Simulation summary

1. TaSn₃Se₈ (P-3m1, trigonal): rev-vdW-DF2 E_f -0.41 eV per atom
2. PtSnSe3 (P-1), P-1 order: MACE-MPA-0 (machine-learned potential) (remark: doubtful: it includes the strain energy of another functional's geometry) E_f -0.31 eV per atom
3. NbSn₂SSe₅ (P3m1, trigonal): LDA (remark: doubtful: it includes the strain energy of another functional's geometry) E_f -0.52 eV per atom
4. BePb₃Te₃S (R3m, rhombohedral): PET-OMAD-S (machine-learned potential) E_f -0.25 eV per atom
5. CdIn2HfO6 (P-6m2): mBEEF E_f -2.00 eV per atom
6. Hf₃VRh₄ (I4/mmm, tetragonal): PET-OMat-S (machine-learned potential) E_f -0.66 eV per atom
7. GeBi₂Te₄ (I-4m2, tetragonal): optB88-vdW E_f -0.05 eV per atom; vs observed: GeBi2Te4 (R-3m): formation enthalpy -149.8 kJ/mol, or -0.2218 eV/atom (powder, 298 K, EMF of concentration cells)
8. Ag7Cd (Fmmm): r2SCAN+SOC E_f -0.03 eV per atom
9. Fe₇Ni₂ (P-3m1, trigonal): LDA E_f 0.08 eV per atom
10. Ba₄Zr₄O₁₁ (Amm2, orthorhombic): r²SCAN E_f -3.47 eV per atom
11. Cr₄RuIr₄ (Imm2, orthorhombic): r²SCAN E_f 0.06 eV per atom
12. chalcopyrite LiInSe₂ (I-42d, tetragonal): LDA (remark: doubtful: it includes the strain energy of another functional's geometry) E_f -0.88 eV per atom
13. CdHg2Zn2S5 (R3m): LAK (remark: doubtful: it includes the strain energy of another functional's geometry) E_f -0.61 eV per atom
14. TaRu₂RhAl₂ (P4mm, tetragonal): HSE (remark: doubtful: it includes the strain energy of another functional's geometry) E_f -0.95 eV per atom
15. Pb₂SnS₂Te (I4/mmm, tetragonal): LDA (remark: doubtful: it includes the strain energy of another functional's geometry) E_f -0.43 eV per atom
16. ZrIrCo₄ (F-43m, cubic): HSE (remark: doubtful: it includes the strain energy of another functional's geometry) E_f -0.27 eV per atom